First-principles data

When HgCdSTe (P-4m2) is calculated with DFT-PBE, the lowest optical phonon at the zone centre (negative if imaginary) is 15.79 cm⁻¹. We ran PET-OMAD-S+D3(BJ) (machine-learned potential) on InGaBN<sub>3</sub> (Cm) and found that its lowest optical phonon at the zone centre (negative if imaginary) is 134.0 cm⁻¹. We ran PET-OMat-S (machine-learned potential) on SrSnO<sub>3</sub> (Imma) (-4.5% biaxial strain in the (001) plane) and found that its lowest optical phonon at the zone centre (negative if imaginary) is 87.91 cm⁻¹. When Sc<sub>3</sub>InAl<sub>2</sub>N<sub>6</sub> (P4mm) (+1.6% biaxial strain in the (001) plane, other dimensions held) is calculated with DFT-PBE, the lowest optical phonon at the zone centre (negative if imaginary) is -169.8 cm⁻¹. We ran MACE-MPA-0+D3(BJ) (machine-learned potential) on Y<sub>3</sub>AlO<sub>6</sub> (Cm) and found that its lowest optical phonon at the zone centre (negative if imaginary) is 81.02 cm⁻¹. We ran DFT-PBEsol on Ba<sub>2</sub>ZrSnO<sub>6</sub> (P4/mmm) (-2.4% biaxial strain in the (001) plane) and found that its lowest optical phonon at the zone centre (negative if imaginary) is 93.32 cm⁻¹, its mean electronic relative permittivity is 4.732, its long-wavelength refractive index (mean over directions) is 2.175 and its birefringence (extraordinary less ordinary index) is 0.001. We ran PET-MAD-S 1.6+D3(BJ) (machine-learned potential) on HfSeS (P-3m1) (+3% biaxial strain in the (0001) plane) and found that its lowest optical phonon at the zone centre (negative if imaginary) is 14.10 cm⁻¹. When TiNiSi (F-43m) is calculated with SevenNet-0+D3(BJ) (machine-learned potential), the lowest optical phonon at the zone centre (negative if imaginary) is 233.2 cm⁻¹. We ran MACE-MPA-0 (machine-learned potential) on NiBi<sub>2</sub>SnO<sub>6</sub> (R3) and found that its lowest optical phonon at the zone centre (negative if imaginary) is 84.01 cm⁻¹. When ScGaAl<sub>2</sub>N<sub>4</sub> (P-42m) (-1.6% biaxial strain in the (001) plane) is calculated with DFT-PBEsol, the lowest optical phonon at the zone centre (negative if imaginary) is 208.9 cm⁻¹ and the mean electronic relative permittivity is 5.691. When Li<sub>6</sub>NiPb<sub>2</sub> (P-62m) is calculated with MACE-MPA-0 (machine-learned potential), the lowest optical phonon at the zone centre (negative if imaginary) is 21.72 cm⁻¹. When PbCaZr<sub>2</sub>O<sub>6</sub> (P4/mmm) is calculated with MACE-MPA-0 (machine-learned potential), the lowest optical phonon at the zone centre (negative if imaginary) is -193.9 cm⁻¹. When ZrTe<sub>2</sub>O<sub>8</sub> (P-3m1) is calculated with PBE+D3(BJ), the lowest optical phonon at the zone centre (negative if imaginary) is -45.57 cm⁻¹. When ZrTiMn (Imma) is calculated with SevenNet-0 (machine-learned potential) (remark: doubtful: it relaxed to a cell whose proportions differ from the given one's by over 8%), the lowest optical phonon at the zone centre (negative if imaginary) is -57.69 cm⁻¹. When Cu2InAlO4 (P-3m1) is calculated with DFT-r2SCAN, the lowest optical phonon at the zone centre (negative if imaginary) is 52.73 cm⁻¹. In the lab, GeO2 (P42/mnm) shows an electronic permittivity of 4.4 (along c). In the lab, GeO2 (amorphous) shows a refractive index of 1.607 (at 589 nm). In the lab, GeO2 (hexagonal, P3121) shows a size of the birefringence of 0.04. We ran DFT-PBEsol on GeO2 (I41/amd) and found that its lowest optical phonon at the zone centre (negative if imaginary) is 192.3 cm⁻¹, its mean electronic relative permittivity is 4.038, its long-wavelength refractive index (mean over directions) is 2.010 and its birefringence (extraordinary less ordinary index) is 0.015. When InGaSe3 (R32) is calculated with DFT (LDA), the lowest optical phonon at the zone centre (negative if imaginary) is 46.91 cm⁻¹. When FeCo2MnNi4 (P-4m2) is calculated with MACE-MPA-0 (machine-learned potential), the lowest optical phonon at the zone centre (negative if imaginary) is 148.6 cm⁻¹. When Cs<sub>2</sub>Pb<sub>2</sub>Br<sub>3</sub>I<sub>3</sub> (Pmmm) is calculated with SevenNet-0 (machine-learned potential), the lowest optical phonon at the zone centre (negative if imaginary) is -27.64 cm⁻¹. Measurements on unstrained TiO2 (phase not stated) find a refractive index of 2.9 (at 488 nm, 298 K). Measurements on unstrained TiO2 (rutile, P42/mnm) find an electronic permittivity of 7.37 (weighted mean over directions). When TiO<sub>2</sub> (P6<sub>2</sub>22) (-1.5% biaxial strain in the (11-20) plane) is calculated with DFT-PBEsol, the lowest optical phonon at the zone centre (negative if imaginary) is -48.01 cm⁻¹, the mean electronic relative permittivity is 3.663 and the long-wavelength refractive index (mean over directions) is 1.914. When NaNbN<sub>2</sub> (R-3m) is calculated with DFT-PBEsol, the lowest optical phonon at the zone centre (negative if imaginary) is -82.36 cm⁻¹, the mean electronic relative permittivity is 10.68 and the long-wavelength refractive index (mean over directions) is 3.268. We ran Tersoff (force field) on 4H-Ge (P6<sub>3</sub>/mmc) (+0.75% biaxial strain in the (0001) plane) and found that its lowest optical phonon at the zone centre (negative if imaginary) is 74.28 cm⁻¹. When CoNiSi<sub>4</sub> (P4/mmm) is calculated with DFT-PBEsol, the lowest optical phonon at the zone centre (negative if imaginary) is 184.8 cm⁻¹. We ran DFT (LDA) on Li<sub>2</sub>ClI (R-3m) (-1.2% biaxial strain in the (10-10) plane) and found that its lowest optical phonon at the zone centre (negative if imaginary) is 78.45 cm⁻¹ and its mean electronic relative permittivity is 3.969.